DFT results

When tetragonal CaLa2Zn (P4/mmm, #123) (+0.8% equibiaxial strain in (100)) is calculated with r2SCAN+SOC, the volume is 34.3 Å³/atom.
When L11 PtCu (R-3m) is calculated with r2SCAN+SOC, the resistivity times mean free path, ρλ (in the basal plane) is 7.145 10⁻¹⁶ Ω m² and the resistivity times mean free path, ρλ (along c) is 17.33 10⁻¹⁶ Ω m².
When A15 Zr3Au (Pm-3n, #223) is calculated with PBEsol, the volume is 20.2 Å³/atom. When Zr3Au (Pm-3n) is measured, the volume is 20.64 Å³/atom (diffraction).
We ran PBEsol on monoclinic In2SSe2 (C2/m, #12) and found that its bulk modulus is 39 GPa.
We ran SCAN+rVV10 on cubic LiNbF6 (Fm-3m, #225) and found that its theoretical band gap is 5.89 eV.
When trigonal Sn5Ge4Si3 (P3m1, #156) is calculated with LDA, the energy of formation is 0.13 eV/atom.
We ran r2SCAN+SOC on monoclinic CsK2TlCl4 (P2/m, #10) (+0.8% equibiaxial strain in (001)) and found that its energy relative to the unstrained cell is 0.274 meV/atom and its mean in-plane stress, positive in tension is 0.158 GPa.
When pyrochlore Sc2Si2O7 (Fd-3m, #227) (-3% equibiaxial strain in (111)) is calculated with PBEsol, the mean in-plane stress, positive in tension is -16.45 GPa.
We ran LDA on cubic BeZn3S4 (P-43m, #215) and found that its mean electron mass is 0.25 m_e.
When Ta2TiNb3 (R-3m) (on the lattice of Ta2Nb3V) is calculated with r²SCAN, the theoretical band gap is 0.00 eV.
When Cd3Mg2Te5 (I-4m2) is calculated with HSE06, the theoretical smallest direct gap is 2.145 eV. When Cd0.6Mg0.4Te (alloy, F-43m) is measured, the band gap is 2.35 eV (film, 5 K).
When MgZn4S3Te2 (Imm2) (-2% uniaxial strain along [100]) is calculated with PBEsol, the volume is 23.0 Å³/atom.
We ran LDA on Cu3AgCl4 (I-42m) and found that its theoretical band gap is 0.25 eV.
When tetragonal Sr2CdO2ClBr (I4mm, #107) (constrained to the Sr2ZnO2ClBr lattice) is calculated with r²SCAN, the theoretical smallest direct gap is 2.308 eV.
We ran r²SCAN on zinc-blende ZnS and found that its lattice constant a is 5.387 Å, its density is 4.139 g/cm³, its mean distance to the nearest neighbour is 2.333 Å and its mean distance from S to its 4 nearest neighbours is 2.333 Å. Measurements on it find a = 5.423 Å (sphalerite, containing 0.16 wt% Fe) and a density of 4.09 g/cm³ (sphalerite).
We ran PBEsol on trigonal W5Mo (P-3m1, #164) (constrained to the Ta5Mo lattice) and found that its phonon-limited resistivity at 300 K is 7.9 μΩ cm.